Computed values

Crystal	Space group	System	measured	Functional	Remark	Result
triclinic C11H15BF2	No. 2	(101) facet	-	r²SCAN+rVV10	-	surface energy 0.12 J m-2
ZrNiSb	Pnma	-	-	DFT-r2SCAN	-	atomic volume 17.8 Å^3/atom
monoclinic sodium indium tungstate	No. 13	-	-	DFT-r2SCAN	-	G 46 GPa; E-modulus 118 GPa
tetragonal CuGaMg2S4	No. 82	-	-	DFT-HSE06	-	calculated E_g 2.98 eV
orthorhombic HS2Sb	No. 62	compare: mixture	-	DFT (LDA)	-	V_0 (LDA) 18.83 Å^3/atom; energy of formation ΔE_f (DFT-LDA) -0.297 eV atom⁻¹
triclinic Nb4O12V	No. 1	-	-	r²SCAN+U	-	density 4.75 g/cc; energy above the convex hull of competing phases 49 meV/atom
BeAlSiO4(OH)	P21/c	-	bulk modulus 159 GPa (euclase, single crystal, isothermal, pressure derivative assumed 4, static compression)	r²SCAN+rVV10	-	bulk modulus B 159 GPa
orthorhombic GaS6Y3	No. 36	-	-	DFT-r2SCAN	-	bulk modulus B 69 GPa
monoclinic CLaNa2O7P	No. 11	-	-	DFT-r2SCAN	-	formation energy -2.53 eV atom⁻¹
orthorhombic BaNiO5Y2	No. 71	-	-	the RPA on the spins' coupling (on r²SCAN+U's orbitals)	-	energy of antiparallel relative to parallel spins in the random phase approximation -57 meV per magnetic atom; J_RPA for the M–X–M superexchange path -28.3 meV
hexagonal cesium magnesium chloride	-	-	-	DFT-r2SCAN	-	formation energy -2.28 eV atom⁻¹
monoclinic Ca2O8Sn3	No. 12	-	-	an optimally tuned hybrid (PBE-based)	-	tuned short-range exact-exchange admixture 26.5 %; ⟨r²⟩ − ⟨r⟩² of the Wannier function used for tuning 0.97 Å²
monoclinic AsCa4Cl5	No. 12	-	-	diffusion Monte Carlo on cohesion (with LDA's fixed nodes, against r²SCAN)	-	DMC correction to E_coh -0.05 eV atom⁻¹
Zn5Te4Se	P3m1	-	-	r²SCAN+rVV10	-	formation energy -0.57 eV atom⁻¹
orthorhombic yttrium chromite	-	-	-	DFT-HSE06	-	calculated minimum direct energy gap 4.51 eV
Y2CoC	Cmcm	-	-	DFT-r2SCAN	-	formation energy -0.17 eV atom⁻¹
tetragonal ordered Sn0.75Ge0.25	No. 115	-	-	the RPA on the bulk modulus (on r²SCAN's orbitals)	-	random phase approximation (RPA) bulk modulus B 51.8 GPa
monoclinic C2Co3O10Se2	No. 12	-	-	r²SCAN+U	-	bulk modulus B 73 GPa
monoclinic Ba3HfO15Ta4	No. 7	-	-	r²SCANh	-	atomic volume 14.0 Å^3/atom
β-O5PV2	No. 141	-	O5PV2 (C2/c): band gap 0.48 eV (thermal activation of resistivity)	DFT-r2SCAN	-	calculated E_g 0.00 eV
hexagonal FeGa6Ge2	No. 189	-	-	DFT-r2SCAN	-	atomic volume 16.7 Å^3/atom
Pd13Ga2	P-1	-	-	DFT-r2SCAN	-	formation energy -0.26 eV atom⁻¹
triclinic C6Ca3FeMg2O18	No. 2	-	-	DFT-r2SCAN	-	atomic volume 10.7 Å^3/atom
monoclinic aluminum niobate	No. 12	-	-	AFQMC on cohesion (against r²SCAN)	-	cohesive energy correction ΔE_coh from AFQMC 0.04 eV atom⁻¹
cubic ordered Ga0.75Al0.25Sb	No. 215	(210) facet	-	r²SCAN+rVV10	-	surface energy 0.86 J m-2
rhombohedral Ba3BeO4	No. 167	-	-	DFT-r2SCAN	-	atomic volume 17.6 Å^3/atom
cubic ErF6Fe	No. 225	-	-	DFT-r2SCAN	4f levels left out	calculated E_g 2.84 eV
LiMgSbO4	P4122	-	-	r²SCAN+rVV10	-	bulk modulus B 106 GPa
Heusler AlCo2Zr	-	-	-	DFT-r2SCAN	-	G 98 GPa; E-modulus 242 GPa
cubic Co6GeY12	No. 204	-	-	PBEsol+DMFT at 600 K with a fixed double counting, paramagnetic	-	energy gap from paramagnetic DMFT 0.0 eV; maximum DMFT instantaneous local moment √⟨m_z²⟩ 1.42 μB; largest long-lived local moment along one axis in paramagnetic DMFT 0.13 μB
tetragonal InTi2V	No. 123	-	-	DFT-PBEsol	-	G 57 GPa; E-modulus 149 GPa
orthorhombic AsMnNi	No. 62	-	-	DFT-r2SCAN	-	maximum on-site magnetic moment 3.92 μB; μ_0M_s 1.12 T; absolute DOS spin polarization at E_F 78 %; magnetic energy difference ΔE = E_other − E_FM (lowest-energy other order) 18 meV per magnetic atom